Calculated properties

Cd3MgSe4 (R3m) by HSE06 → volume 28.3 Å³/atom
Nb$_{2}$IrPtSi$_{2}$ (niobium iridium platinum silicide) (P2$_{1}$/c, #14), superlattice with a 2 + 2 repeat by r2SCAN → volume 15.0 Å³/atom
ordered Mg$_{2}$Zn$_{1.5}$Cd$_{1.5}$Co (R$\bar{3}$m, #166), superlattice with a 2 + 2 repeat by MACE-MPA-0 (machine-learned potential) → volume 18.0 Å³/atom
SrMg$_{2}$Ge$_{2}$ (strontium magnesium germanide) (I4/mmm, #139) by PBEsol → volume 23.0 Å³/atom
CaMgNbN3 (C2) by HSE06 → volume 13.9 Å³/atom
Sc-Ag-Cu-In compound ScAgCuIn (F$\bar{4}$3m, #216) by HSE12 → volume 17.9 Å³/atom
ordered PdAl$_{0.5}$Ga$_{0.5}$ (P4/mmm, #123), superlattice with a 1 + 1 repeat by TM → volume 14.3 Å³/atom
GeSeS (P$\bar{4}$m2, #115), superlattice with a 2 + 2 repeat by r²SCAN+D3(BJ) → volume 23.8 Å³/atom
ordered LaZr$_{0.5}$Ti$_{0.5}$Si$_{0.5}$Ge$_{0.5}$ (P222$_{1}$, #17), superlattice with a 1 + 1 repeat by MACE-MPA-0 (machine-learned potential) → volume 23.7 Å³/atom
Ni-Ag-In compound NiAgIn$_{4}$ (P4/mbm, #127), superlattice with a 2 + 2 repeat by AM05 → volume 19.9 Å³/atom
CsTmO2 (R-3m) by r2SCAN → volume 18.0 Å³/atom
LaAmI$_{6}$ (lanthanum americium iodide) (P$\bar{3}$, #147), superlattice with a 2 + 2 repeat by PBEsol → volume 37.1 Å³/atom
Pd-Cd-Cu-Au compound PdCd$_{2}$Cu$_{2}$Au$_{2}$ (Pm, #6), superlattice with a 2 + 2 repeat by PBEsol → volume 16.7 Å³/atom
Ti-Ta compound Ti$_{3}$Ta (Pmmn, #59) by PET-OMAD-S (machine-learned potential) (remark: doubtful: it relaxed to a cell whose proportions differ from the given one's by over 8%) → volume 17.0 Å³/atom
CdI2-type silicon disulfide (P$\bar{3}$m1, #164) by PET-OMAD-S+D3(BJ) (machine-learned potential) → volume 16.8 Å³/atom; vs experiment: SiS2 (I-42d): volume = 21.34 Å³/atom (diffraction)
ordered RbSr$_{0.5}$Ca$_{0.5}$P (P$\bar{4}$m2, #115) by PET-OMat-S (machine-learned potential) → volume 35.7 Å³/atom
Mg$_{2}$Cd$_{2}$Hg$_{2}$S$_{4}$TeSe (Cm, #8), superlattice with a 1 + 1 repeat by HSE06 → volume 26.8 Å³/atom
Mo6MgCd (P-4m2), 2 + 2 superlattice by r²SCAN+D3(BJ)-ATM+SOC → volume 15.9 Å³/atom
Pt-Ni-Cu compound Pt$_{4}$NiCu$_{3}$ (P4/mmm, #123) by PBEsol → volume 13.2 Å³/atom
ZnSbP (R3m, #160) by AM05 → volume 19.8 Å³/atom
HfVTe$_{4}$ (hafnium vanadium telluride) (P$\bar{3}$m1, #164), superlattice with a 1 + 1 repeat by SCAN+rVV10 → volume 27.8 Å³/atom
LaCoInGaBi (Pmmm, #47), superlattice with a 1 + 1 repeat by vdW-DF → volume 26.5 Å³/atom
ordered Ba$_{0.5}$Ca$_{0.5}$Au$_{3}$Ga (P4mm, #99), superlattice with a 1 + 1 repeat by MACE-MPA-0 (machine-learned potential) → volume 23.2 Å³/atom
rhombohedral perovskite cesium germanium iodide by PET-OMat-S (machine-learned potential) → volume 46.2 Å³/atom; vs experiment: volume = 42.79 Å³/atom (293 K, diffraction)